Computed values

crystal  space group  system  method  remark  result  measured
GeSiCSn  P3m1  -  BLYP+SOC  doubtful: it includes the strain energy of another functional's geometry  enthalpy of formation 0.50 eV atom⁻¹  -
Cs2O6IBr  Cm, No. 8  biaxial ε∥ = -2%, (001) plane  SevenNet-0 (machine-learned potential)  -  energy relative to the unstrained structure 1.227 meV/atom; direction-averaged in-plane stress σip (positive for tension) -0.466 GPa  -
MnTiCl6  -  ultrathin sheet, biaxially strained in plane by +2.4%  DFT-PBEsol  -  CBM depth below vacuum 5.66 eV  -
Al3PSb2  I-4m2, No. 119  -  DFT (r2SCAN)  without LO-TO splitting  highest optical phonon frequency at Γ 389 cm-1  -
Si-III  -  -  r2SCAN+rVV10  -  V/N 18.3 Å3/atom  volume 18.26 Å³/atom (diffraction)
MgCdZn2O4  Amm2, No. 38  under uniaxial strain of +1.6% in the [010] direction  vdW-DF-cx  without LO-TO splitting  highest optical phonon frequency at Γ 583 cm-1  -
NaCl-type TlBr  -  under uniaxial strain of +2.4% in the [001] direction  DFT-PBE  -  lowest optical-branch frequency at the BZ center (negative for an imaginary mode) 30.46 cm-1; orientationally averaged electronic relative permittivity εr,∞ 4.516  unstrained TlBr (Pm-3m): electronic permittivity 5.4 (table mostly at 300 K)
L11 NiCu  R-3m  at 1.5 GPa  DFT-PBE  -  V/N 11.2 Å3/atom  -
Hf3SnO8  Cmmm  -  DFT-PBEsol  -  me* 0.65 m₀  -
Ti  P6/mmm  at 12 GPa  vdW-DF  -  DOS near EF (about ±0.2 eV) 0.964 states/eV per atom  -
AlB2-type HfB2  -  -  DFT-PBEsol  -  lowest optical-branch frequency at the BZ center (negative for an imaginary mode) 452.0 cm-1  -
ordered In0.5Al0.5P  P-4m2, No. 115  under uniaxial strain of -3% in the [001] direction  MACE-MPA-0 (machine-learned potential)  -  energy relative to the unstrained structure 4.603 meV/atom; uniaxial tensile stress (negative in compression) -1.997 GPa  -